DFT results

- W3MoSe8 in P-6m2, constrained to the W3MoS8 lattice: r2SCAN+rVV10 calculated minimum direct band gap 1.677 eV
- Ge3HfO8 in Immm, uniaxial [010] strain of -1.5%: DFT (PBEsol) calculated minimum direct band gap 1.704 eV
- Sn2S3Se in P3m1: LDA (VWN) calculated minimum direct band gap 0.884 eV
- ScInO3 in P6_3/mmc, +3% biaxial strain in (10-10), no Poisson relaxation: DFT (PBE) calculated minimum direct band gap 2.082 eV
- ScGe2SbS5, sheet, +1% biaxial strain in its plane: DFT (PBEsol) calculated minimum direct band gap 0.815 eV
- SnGeSSe in Pm: rVV10 calculated minimum direct band gap 0.883 eV
- SnWO5 in Pm: PBE0@PBE calculated minimum direct band gap 3.386 eV
- CsAlO2 in Fd-3m, (001) plane strained biaxially by +2%: HSE06@PBE calculated minimum direct band gap 6.034 eV
- CdZnS2 in Cm: HSE06@PBE calculated minimum direct band gap 2.541 eV
- Pb2SeTe in R-3m, (0001) plane strained biaxially by +1%: r2SCAN meta-GGA calculated minimum direct band gap 0.907 eV [experiment: unstrained PbSe0.5Te0.5 (alloy, Fm-3m): band gap 0.3 eV (300 K, optical gap)]
- SrCaZrTiO6 in I-4, uniaxial [100] strain of -1%: DFT-LDA calculated minimum direct band gap 2.890 eV
- ZrSi2N4 in R3m, (0001) plane strained biaxially by +2.4%: HSE06@PBE calculated minimum direct band gap 3.579 eV
- NaLiNb2O6 in R3: GW (G0W0 from PBEsol) calculated minimum direct band gap 4.853 eV
- Mg4SnSiO8 in F-43m, (001) plane strained biaxially by -1.5%: PBE+D3(BJ) calculated minimum direct band gap 3.252 eV
- In2Ga2Al3P7 in I-4m2, uniaxial [001] strain of -3%, laterally clamped: DFT-LDA calculated minimum direct band gap 1.363 eV
- HfSSe in P3m1, uniaxial [1-100] strain of +1.5%: HSE06@PBE calculated minimum direct band gap 2.432 eV
- h-BN, initial space group P63/mmc: HSE06@PBE calculated minimum direct band gap 4.841 eV [experiment: BN (hexagonal (h-BN), P63/mmc): smallest direct gap 6.45 eV (film, doped, 300 K, photocurrent excitation spectroscopy)]
- LiInW2O8 in C2/c, sheared by +3% between the [100] and [010] axes: DFT (PBEsol) calculated minimum direct band gap 3.174 eV
- Zn5S2Se3 in I-4m2, +1.5% biaxial strain in the (100) plane: HSE06 hybrid DFT calculated minimum direct band gap 2.373 eV [experiment: ZnS0.4Se0.6 (alloy, F-43m): band gap 2.83 eV (film, optical transmittance)]
- Al2Se3 in P-3m1, uniaxial [1-100] strain of +1.6%: HSE06@PBE calculated minimum direct band gap 1.812 eV [experiment: unstrained Al2Se3 (wurtzite, P63mc): band gap 3.1 eV (298 K)]
- In2Ga2SSe3 in P3m1, +2% biaxial strain in the (0001) plane, other dimensions held: PBE0@PBE calculated minimum direct band gap 1.135 eV
- ZrO2 in P4_2/nmc, +3% biaxial strain in (001), no Poisson relaxation: r2SCAN+SOC calculated minimum direct band gap 4.207 eV [experiment: ZrO2 (tetragonal, P42/nmc): smallest direct gap 5.87 eV (film, nanostructure, 5 nm layers in Al2O3 nanolaminate, Al2O3 absorption subtracted, optical transmission and reflection)]
- W2MoO9 in P4/mmm, P = 5 GPa: rSCAN calculated minimum direct band gap 0.829 eV
- InAlSeTe in P3m1: rev-vdW-DF2 calculated minimum direct band gap 0.338 eV